First-principles data

crystal	space group	case	lab value	method	cell volume per atom [A^3/atom]
ScAlN2	R-3m	-	-	PW91	10
Hg₃Ca₂Ge	R-3m	+2% uniaxial strain parallel to [11-20]	-	PET-OMat-S (machine-learned potential)	25
CdY₄As₄S	R3m	-	-	PET-OMat-S (machine-learned potential)	33
SnPbO₂	P4/nmm	(001) in-plane biaxial strain of +0.8%	-	PET-OMAD-S+D3(BJ) (machine-learned potential)	17
AlLa₃	Pm-3m	-	-	PET-OMat-S (machine-learned potential)	31
TlMo₃Te₃	P6₃/m	-0.8% uniaxial strain parallel to [0001]	unstrained TlMo3Te3 (P63/m): volume = 25.20 Å³/atom (diffraction)	PBEsol	25
ordered Sn₀.₅₆₂₅Si₀.₄₃₇₅	Pm	-	-	PET-MAD-S 1.6 (machine-learned potential)	28
Fe₃LaBa₂O₉	P-3m1	+2% uniaxial strain parallel to [11-20]	-	PET-OMat-S (machine-learned potential)	13